Compound, Space group, System, Method, Remark, Atomic volume [Å³ per atom], experiment
A15 V3Sn, #223, -0.5% biaxial strain parallel to (111), CHGNet 0.3.0 (machine-learned potential), -, 15.3, unstrained V3Sn (Pm-3n): volume 15.35 Å³/atom (diffraction)
MoW3Se7Te, #156, -, r²SCAN+D3(BJ), -, 21.1, -
Au3AgBi2In2, #69, -, GGA-PBEsol, -, 21.7, -
AlAsO4, #4, -, r2SCAN meta-GGA, -, 14.6, "AlAsO4 (P3121): volume 13.63 Å³/atom (293 K, diffraction)"
Cu2Zn2SSe3, Cmmm, -, r2SCAN meta-GGA, -, 17.1, -
LiCoF4, #65, -, GGA-PBEsol, not the ground state, 10.5, LiCoF4 (P21/c): volume 10.65 Å³/atom (diffraction)
Ti3RhCo4Ir4, #10, -, r2SCAN meta-GGA, -, 13.4, -
BaNi4O8, #166, -, GGA-PBEsol, -, 13.2, -
ZrS3, #63, -, rev-vdW-DF2, -, 21.1, -
Au2SnSb, #227, -, GGA-PBEsol, -, 22.5, -
LiNaTa2O6, #38, -, SevenNet-0 (machine-learned potential), -, 12.6, -
C6F8O4, P-1, at 3 GPa, PBEsol+D3, -, 9.9, -
PtCoAl, #62, -, EAM (force field), -, 13.7, -
Ni4PdAl3, #123, -, GGA-PBEsol, -, 11.9, -
Mn2GaAl, #123, -, GGA-PBEsol, -, 12.3, -
Re3S5Se, #156, -, rev-vdW-DF2, doubtful: it relaxed to a cell whose proportions differ from the given one's by over 8%, 17.8, -
Cs2CeCl6, #225, -, HSE06 hybrid DFT, -, 35.6, Cs2CeCl6 (P-3m1): volume 32.48 Å³/atom (diffraction)
brownmillerite Sr2In2O5, Ima2, -, SevenNet-0 (machine-learned potential), -, 16.2, volume 15.46 Å³/atom (diffraction)
La3CuZrS7, #173, -2.4% biaxial strain parallel to (10-10), HSE06 hybrid DFT, -, 23.4, -
Zn2Hg2SSe3, #156, -, PET-MAD-S 1.6 (machine-learned potential), -, 25.2, -
V2FePt9, P4/mmm, -, BEEF-vdW, -, 15.2, -
Ca3Ni2O6, #167, -, r2SCAN meta-GGA, -, 11.2, -
Pd5AuSn3, P63/mcm, at 5 GPa, PET-OMAD-S (machine-learned potential), -, 16.3, -
V2Cu3Pd3, #69, -, r²SCAN+rVV10, -, 13.5, -
Au4Cu3Hg, I4/mmm, -, r2SCAN meta-GGA, -, 15.8, -
In2GeF6, #12, -, PET-OMat-S (machine-learned potential), -, 18.5, -
Ge5SnS5Te, P3m1, -, GGA-PBEsol, -, 22.2, -
L10 MnAl, -, -, r2SCAN meta-GGA, -, 13.4, -
β′-TaRu, -, -, MACE-MPA-0 (machine-learned potential), -, 16.0, volume 15.96 Å³/atom (diffraction)
C8H6Te2, #14, -, r²SCAN+D3(BJ), -, 13.4, -
Pt2Ni, P-3m1, -, PET-OMat-S (machine-learned potential), -, 14.2, -
Mg2FeO4, #65, parallel spins, r2SCAN meta-GGA, -, 10.1, -